Compound & Symmetry & Case & Theory & Remark & Result & measured \\
\hline
Cs₂NiPdCoS₄ & C2/m, #12 & - & r²SCAN+rVV10 & - & largest spin moment on one atom 1.087 μB; energy of mixing from Cs2Pd2CoS4 and Cs2Ni2CoS4 in the Fmmm structure -1.362 meV/atom & - \\
CoBi2O6 & P-31m & - & HSE06 & - & largest spin moment on one atom 2.756 μB & - \\
K₂MnCl₄Br₂ & I4/mmm, #139 & (001) plane strained biaxially by +2.4% & r²SCAN+rVV10 & - & largest spin moment on one atom 3.130 μB & - \\
Mg₃VO₄ & P2/c, #13 & - & PBEsol+U & - & largest spin moment on one atom 2.638 μB & - \\
CoPdCu2N & P4/mmm & -1.5% biaxial strain in the (001) plane & r²SCAN+SOC & - & largest spin moment on one atom 1.670 μB; largest orbital moment on one atom, in size 0.109 μB & - \\
Sr₂CoZnO₂Se₂ & P3m1, #156 & uniaxial strain ε = -1% along [11-20] & r²SCAN+rVV10 & not the ground state & largest spin moment on one atom 2.329 μB; energy relative to the unstrained cell 0.538 meV/atom; uniaxial stress, positive in tension -0.858 GPa & - \\
Cs2MoOBr5 & I4mm & -3% biaxial strain in the (001) plane & HSE06 & - & largest spin moment on one atom 0.478 μB; energy relative to the unstrained cell 2.936 meV/atom; mean in-plane stress, positive in tension -0.467 GPa & - \\
ErWO₄ & Cmmm, #65 & - & PBEsol & - & largest spin moment on one atom 2.650 μB & - \\
BeMn₃O₆ & R3, #146 & - & PBEsol+SOC & - & largest spin moment on one atom 4.199 μB; largest orbital moment on one atom, in size 0.018 μB & - \\
FeAs2O & Pmc21 & -3.6% uniaxial strain along [100], other dimensions held & HSE06+D3(BJ) & - & largest spin moment on one atom 3.490 μB & - \\
monoclinic NiWO₄ & - & (010) plane strained biaxially by +1.5% & r²SCAN+rVV10 & not the ground state & largest spin moment on one atom 1.679 μB; energy relative to the unstrained cell 4.360 meV/atom; mean in-plane stress, positive in tension 4.365 GPa & NiWO4 (P2/c): ordered moment = 2.25 μB (for Ni, by neutron diffraction, on a single crystal) \\
trirutile NiTa₂O₆ & - & - & r²SCAN & - & largest spin moment on one atom 1.689 μB & ordered moment = 1.93 μB (tri-rutile, for Ni, 2 K, neutron powder diffraction) \\
SrVF6 & R-3m & +2% biaxial strain in the (11-20) plane & PBEsol+SOC & - & largest spin moment on one atom 0.942 μB; largest orbital moment on one atom, in size 0.150 μB & - \\
Mn₂Cd₂SSe₃ & R3m, #160 & - & TASK & not the ground state & largest spin moment on one atom 4.593 μB & - \\
YFe₂GeSi & I4mm, #107 & (001) plane strained biaxially by +1.5% & r²SCAN+SOC & doubtful: the cells may be in different spin or electronic states, so their differences needn't come from the stated change & largest spin moment on one atom 1.807 μB; largest orbital moment on one atom, in size 0.039 μB & - \\
VS2 & Pa-3 & - & TM & - & largest spin moment on one atom 2.437 μB & - \\